Simulation summary

PBEsol gives ordered Al0.75Ga0.25As (P-43m, No. 215) (-2.25% biaxial strain parallel to (111), zero out-of-plane strain) a lowest zone-centre optic mode frequency (negative when imaginary) of 71.42 cm^-1.
MACE-MPA-0 (machine-learned potential) gives FeNiSi2O6 (R-3, No. 148) a lowest zone-centre optic mode frequency (negative when imaginary) of 125.1 cm^-1.
r2SCAN predicts that kieserite (MgH2SO5) has a lowest zone-centre optic mode frequency (negative when imaginary) of 63.28 cm^-1.
PBE gives ordered MgS0.5Se0.5 (P3m1, No. 156) (external pressure of 2 GPa) a lowest zone-centre optic mode frequency (negative when imaginary) of 70.01 cm^-1 and an orientationally averaged electronic relative permittivity εr,∞ of 4.344.
PBE gives intermetallic V2Ni (Fm-3m, No. 225) (external pressure of 3 GPa) a lowest zone-centre optic mode frequency (negative when imaginary) of 224.8 cm^-1.
BLYP gives strontium bismuth titanium oxide (SrBi2TiO6) (R32, No. 155) a lowest zone-centre optic mode frequency (negative when imaginary) of -246.5 cm^-1.
PET-MAD-S 1.6 (machine-learned potential) predicts that HgZnS2 (P3m1) has a lowest zone-centre optic mode frequency (negative when imaginary) of 38.13 cm^-1.
PBEsol predicts that LaYO3 (P3m1) has a lowest zone-centre optic mode frequency (negative when imaginary) of 119.6 cm^-1, an orientationally averaged electronic relative permittivity εr,∞ of 4.712, a static refractive index n(0) averaged over directions of 2.171 and a linear birefringence (e-ray index minus o-ray index) of -0.039.
PBE+D3(BJ) predicts that ordered InSe0.5S0.5 (R3m, No. 160) (external pressure of 6 GPa) has a lowest zone-centre optic mode frequency (negative when imaginary) of 44.96 cm^-1.
SevenNet-0 (machine-learned potential) predicts that TaRu3 (Pm-3m) has a lowest zone-centre optic mode frequency (negative when imaginary) of 70.02 cm^-1.
PET-MAD-S 1.6 (machine-learned potential) gives Cu2InGaO4 (P2/m) (-3% uniaxial strain along [100]) a lowest zone-centre optic mode frequency (negative when imaginary) of 46.16 cm^-1.
PET-OMAD-S (machine-learned potential) gives cesium copper aluminum bromide (Cs2CuAlBr6) (Fm-3m, No. 225) a lowest zone-centre optic mode frequency (negative when imaginary) of 20.77 cm^-1.
PBEsol gives ordered Si0.5Ge0.5 (P-6m2, No. 187) a lowest zone-centre optic mode frequency (negative when imaginary) of 66.90 cm^-1.
PET-MAD-S 1.6 (machine-learned potential) gives cubic BaMoO3 (external pressure of 6 GPa) a lowest zone-centre optic mode frequency (negative when imaginary) of 155.9 cm^-1.
PBEsol predicts that vanadium titanium silicide (VTiSi) (F-43m, No. 216) has a lowest zone-centre optic mode frequency (negative when imaginary) of 176.3 cm^-1.
LDA predicts that lanthanum ruthenium aluminum oxide (La2RuAlO6) (Fm-3m, No. 225) has a lowest zone-centre optic mode frequency (negative when imaginary) of -172.6 cm^-1.
PBE gives gallium nitride (+3% biaxial strain parallel to (0001), zero out-of-plane strain) a lowest zone-centre optic mode frequency (negative when imaginary) of 136.6 cm^-1.
MACE-MPA-0 (machine-learned potential) gives magnesium cadmium zinc oxide (MgCd2Zn3O6) (P3m1, No. 156) a lowest zone-centre optic mode frequency (negative when imaginary) of 32.81 cm^-1.
PBE gives cubic PbTiO3 (Pm-3m) (at 2.5 GPa) a lowest zone-centre optic mode frequency (negative when imaginary) of -162.9 cm^-1.
r2SCAN predicts that ThO2 (Fm-3m) (+2% biaxial strain in the (001) plane) has a lowest zone-centre optic mode frequency (negative when imaginary) of 243.9 cm^-1, an orientationally averaged electronic relative permittivity εr,∞ of 4.502, a static refractive index n(0) averaged over directions of 2.122 and a linear birefringence (e-ray index minus o-ray index) of -0.033. When unstrained ThO2 (Fm-3m) is measured, the electronic permittivity is 4.7 (295 K, infrared ellipsometry) and the refractive index is 2.1113 (at 589 nm).
SevenNet-0 (machine-learned potential) predicts that KSrTiBiO6 (F-43m) has a lowest zone-centre optic mode frequency (negative when imaginary) of -110.1 cm^-1.
MACE-MPA-0 (machine-learned potential) gives osmium monosilicide (Pm-3m, No. 221) (+1.5% [110]/[001] shear strain) a lowest zone-centre optic mode frequency (negative when imaginary) of 182.1 cm^-1.
PBE gives ordered PbS0.5Se0.5 (R-3m, No. 166) ((0001)-plane biaxial strain: +0.75%) a lowest zone-centre optic mode frequency (negative when imaginary) of 21.12 cm^-1.
PBE predicts that ordered W0.5Mo0.5O3 (P4mm, No. 99) (external pressure of 3 GPa) (remark: doubtful) has a lowest zone-centre optic mode frequency (negative when imaginary) of -295.8 cm^-1.